Calculated properties

| crystal | space group | case | theory | remark | result | expt. |
|---|---|---|---|---|---|---|
| HfNbSe4 | P2/m | sheet, 2 layers | PBE+D3(BJ) | - | electron work function 5.00 eV | - |
| rhombohedral thallium bismuth diselenide | R-3m, No. 166 | substitutional Pb impurity at the Bi site (Pb_Bi), 1 out of 7 | PBEsol | - | a 4.247 Å; c-axis lattice parameter 21.99 Å; ⟨dNN⟩ (dopant site, 6-fold coordination) 3.033 Å; relative variation of the volume per atom -1.170 % | - |
| orthorhombic MoCo2B4 | Immm, No. 71 | - | r²SCAN | - | V/N 8.1 Å^3/atom | volume = 8.34 Å³/atom (diffraction) |
| tetragonal Al2PAs(100) surface | P-4m2, No. 115 | film 17.9 angstroms in thickness | LDA | - | valence band maximum below the vacuum level 5.53 eV | - |
| orthorhombic NiAl2(001) surface | Immm, No. 71 | film 8.0 angstroms in thickness | PBE | - | electron work function 4.13 eV | - |
| Al3BN4 | - | sheet | PBE | - | CBM depth below vacuum 2.43 eV | - |
| tetragonal Cd3F2Br4 | I4/mmm, No. 139 | - | PBEsol | - | ΔHf -1.24 eV/atom | - |
| tetragonal Ni3Zn2Al(101) surface | P4/mmm, No. 123 | film 10.7 angstroms in thickness | PBE | - | surface energy per unit area 1.79 J/m² | - |
| AlBN2 | Cm | - | PBEsol | - | V/N 8.1 Å^3/atom | - |
| tetragonal HfSnO4 | I4_1/amd, No. 141 | - | MACE-MPA-0 (machine-learned potential) | - | highest Gamma-point phonon wavenumber of the calculated cell 819.6 1/cm | - |
| Zr4WC5 | R-3m | neutral Zr vacancy (site 2 of 2), 30-atom cell | r²SCAN | - | average outward displacement of the defect's nearest neighbors 0.133 Å; largest atomic shift in the host crystal 0.138 Å | - |
| rhombohedral Zr2CN(11-20) surface | R-3m, No. 166 | film 9.8 angstroms in thickness | r²SCAN | - | D(E) averaged from about 0.2 eV below to about 0.2 eV above EF 0.394 states/eV per atom | - |
| cubic MgCuSn | F-43m, No. 216 | neutral Cu vacancy (V_Cu), 24 atoms/cell | PBE | - | D(E) averaged from about 0.4 eV below to about 0.4 eV above EF 0.355 states/eV per atom | - |
| rhombohedral PtTe(11-20) surface | R-3m, No. 166 | film 7.9 angstroms in thickness | WC | doubtful: it includes the strain energy of another functional's geometry | surface energy per unit area 0.97 J/m² | - |
| trigonal vanadium(IV) selenide | P-3m1, No. 164 | 2D sheet, 1 ML | PBE | - | electron work function 4.88 eV | VSe2 (P-3m1): work function = 5 eV (film, 1 layer, 300 K, synchrotron photoemission) |
| NaCl-type yttrium monoantimonide(110) surface | - | film 6.5 angstroms in thickness | r²SCAN | - | D(E) averaged from about 0.2 eV below to about 0.2 eV above EF 0.318 states/eV per atom | - |